Ru2Zn3Sn2 (Pnma): theory against experiment

Volume
- lab: 16.77 Å³/atom (293 K, diffraction)
- calculated, r2SCAN: 16.7 Å³/atom
- calculated, r²SCAN+rVV10: 16.5 Å³/atom